According to revTPSS, rhombohedral V₃MnLi₂O₈ (space group R3m, #160) (uniaxially strained by -1.5% along [0001], zero transverse strain) has a CBM effective mass of 1.79 m₀. At the PBEsol level, rhombohedral AlGa₂ScO₆ (space group R3, #146) shows a C13 of 121.5 GPa, a C33 of 312.8 GPa, a C44 of 88.95 GPa, a Poisson's ratio νH in the Hill approximation of 0.302, a speed of sound (longitudinal, polycrystalline) of 8.050 km s⁻¹ and a S-wave velocity of the polycrystalline material of 4.289 km s⁻¹. According to PBEsol, CaIrO3-type Ga2O3 (space group Cmcm) has a D_calc of 6.715 g/cm^3, an avg. NN distance rNN of 1.961 Å, a lattice constant a of 2.794 Å, a length of lattice vector b of 9.288 Å, a c-axis length of 7.146 Å and a shortest Ga–X distance (X any atom) of 1.948 Å. In experiments on Ga2O3 (hexagonal), the density is 6.44 g/cm³. According to WC, Ta5VN3 (space group Cm) has a density of states within about 0.2 eV of the Fermi energy of 0.410 states/eV per atom. According to HSE06@PBE, orthorhombic GaInMgO₄ (space group Imma, #74) has a calculated minimum direct band gap of 3.781 eV. According to r2SCAN, tetragonal MoTiSr₂O₆ (space group I4/m, #87) has a density of states within about 0.2 eV of the Fermi energy of 0.318 states/eV per atom, a spin polarization ratio near the Fermi energy of 68.80 % and a maximum site-projected spin moment of 0.895 μB. At the HSE06 level, an isolated sheet of Mo₂Te₃S (remark: doubtful) shows an EA of 3.9 eV. At the PBE+D3(BJ) level, trigonal ZrHf₄Se₉Te (space group P3m1, #156) shows a ΔEf of -1.3 eV/atom. At the PBEsol level, wurtzite GaAs (space group P63mc) (-1% biaxial strain in the (10-10) plane) (remark: without LO-TO splitting) shows an ω_max(Γ) of 268 cm^-1. Experiment gives GaAs (P63mc) a highest zone-centre phonon of 267 cm⁻¹ (nanostructure, Raman scattering at room temperature). At the PBEsol level, Zn2SSe (space group R3m) (+1.6% uniaxial strain along [0001], other dimensions held) shows a lowest zone-center optical phonon frequency (negative if imaginary) of 62.31 cm^-1 and a direction-averaged optical dielectric constant of 6.764. At the BLYP level, WMoRu2Co4 (space group Amm2) shows a cell volume per atom of 13 Å^3/atom. According to PET-MAD-S 1.6 (machine-learned potential), orthorhombic Cd₂SnF₆ (space group Cmcm, #63) has a ΔEf of -2.4 eV/atom. According to PBEsol, cubic ZnOsYLu (space group F-43m, #216) has a lowest zone-center optical phonon frequency (negative if imaginary) of 96.41 cm^-1. At the mBJ level, cubic yttria (remark: doubtful) shows a directionally averaged hole effective mass (harmonic mean) of 3.734 m₀. According to GFN1-xTB (tight binding), rhombohedral GeSi₄C₅ (space group R3m, #160) (in the PbSi₄C₅ lattice) has a calculated minimum direct band gap of 2.799 eV. At the PBE level, hexagonal Co₄Mo₃W (space group P-6m2, #187) shows a magnetic moment per atom of 0.2 μB/atom. At the PBE level, orthorhombic AlGaAs₂ (space group C222, #21) shows a ΔEf of -0.4 eV/atom. At the PBEsol level, tetragonal PbHfBa₂O₆ (space group P4/mmm, #123) (remark: doubtful) shows a directionally averaged hole effective mass (harmonic mean) of 0.818 m₀. According to Stillinger-Weber (force field), Cd2SSe (space group I212121) (+2% biaxial strain in the (001) plane) has an E_strain of 6.577 meV per atom and a direction-averaged in-plane stress σip (positive for tension) of 1.968 GPa. According to PBE, hexagonal CsI (cesium iodide) (space group P6₃/mmc, #194) (pressure: 1 GPa) has a C33 of 21.33 GPa and a C44 of 8.94 GPa. At the PBE level, 15R-zinc sulphide shows a CBM effective mass of 0.16 m₀. In the lab, ZnS (phase not stated) shows an electron mass of 0.28 m_e (300 K). According to PBE, orthorhombic Ti₃SrBa₂O₉ (space group Pmm2, #25) (uniaxially strained by +2% along [010]) has a lattice constant a of 3.950 Å, a length of lattice vector b of 12.13 Å, a c-axis length of 4.085 Å, a D_calc of 5.514 g/cm^3, an avg. NN distance rNN of 2.083 Å and a shortest center-to-vertex distance in the Ba coordination polyhedron of 2.787 Å. At the HSE06 level, monoclinic In₂PAs (space group Cm, #8) shows a calculated band gap of 0.9 eV. According to PBEsol, wurtzite GaSb (space group P63mc) (remark: without LO-TO splitting) has an ω_max(Γ) of 222 cm^-1. Experiment gives GaSb (F-43m) a highest zone-centre phonon of 226 cm⁻¹ (by Raman scattering, on a bulk sample).